Simulation summary

Q: What does WC give for the (001) facet of TaB in Cmcm (4.7 Å thick film)?
A: The work function φ is 3.95 eV.
Measurements on TaB (Cmcm) find a work function of 2.9 eV.

Task: estimate the GGA-PBE result for the (010) facet of PtPdSi₂ in Pmc2₁ (6.1 Å thick film).
Answer: work function φ 4.89 eV

Task: estimate the GGA-PBE result for the (100) surface of Co2GeSi in P21 (9.1 Å film).
Answer: work function φ 4.51 eV

Task: estimate the GGA-PBE result for the (11-20) facet of Li₂IrReO₆ in R-3 (7.7 Å thick film).
Answer: work function φ 5.50 eV

Task: estimate the LDA result for a (010) thin film of MgIn₂ (film thickness ca. 9 Å, Miller indices {001} in the underlying tetragonal lattice, Cd substitution at the outermost In positions).
Answer: work function φ 3.88 eV

Task: estimate the r²SCAN result for the (10-11) facet of alpha-Zr (9.9 Å thick film).
Answer: work function φ 3.83 eV
Experimentally, Zr (P63/mmc) has a work function of 4.05 eV (photoelectric measurement).

Task: estimate the GGA-PBE result for the (001) facet of rock-salt HfC in Fm-3m (18.6 Å thick film).
Answer: work function φ 4.08 eV
As measured, HfC (Fm-3m) has a work function of 3.47 eV (298 K).

Q: What does GGA-PBEsol give for the (11-20) surface of AlB2-type YB2 in P6/mmm (11.5 Å film)?
A: The work function φ is 2.98 eV.

Task: estimate the GGA-PBE result for the (110) facet of face-centered cubic Rh (5.3 Å thick film).
Answer: work function φ 4.43 eV
As measured, the (110) surface of Rh (Fm-3m) has a work function of 4.8 eV ((110) face).

Q: What does GGA-PBE give for the (001) facet of Zr₂N in P4₂/mnm (4.9 Å thick film)?
A: The work function φ is 3.29 eV.

Task: estimate the LDA result for the (0001) facet of lonsdaleite-type Sn (H-capped slab of thickness 11.3 Å) (remark: doubtful).
Answer: work function φ 4.44 eV

Task: estimate the rVV10 result for a (010) thin film of TiPtSi₂ (thickness ≈ 11 Å, indices referred to the ordered cell).
Answer: work function φ 4.22 eV

Task: estimate the r2SCAN+SOC result for the (11-20) surface of WMo2C3 in P-6m2 (7.2 Å film).
Answer: work function φ 4.40 eV

Task: estimate the GGA-PBE result for the (110) surface of CrFe2Al in Fm-3m (7.9 Å film) (remark: doubtful).
Answer: work function φ 4.64 eV

Q: What does GGA-PBE give for a (11-20) thin film of CdSnSb₂ (approximately 7 Å thick, indexed in the ordered unit cell, with As on the outermost Sb sites)?
A: The work function φ is 4.77 eV.

Task: estimate the r2SCAN+SOC result for the (11-20) facet of ordered In₀.₅Ga₀.₅Te in R-3m (8.5 Å thick film).
Answer: work function φ 4.68 eV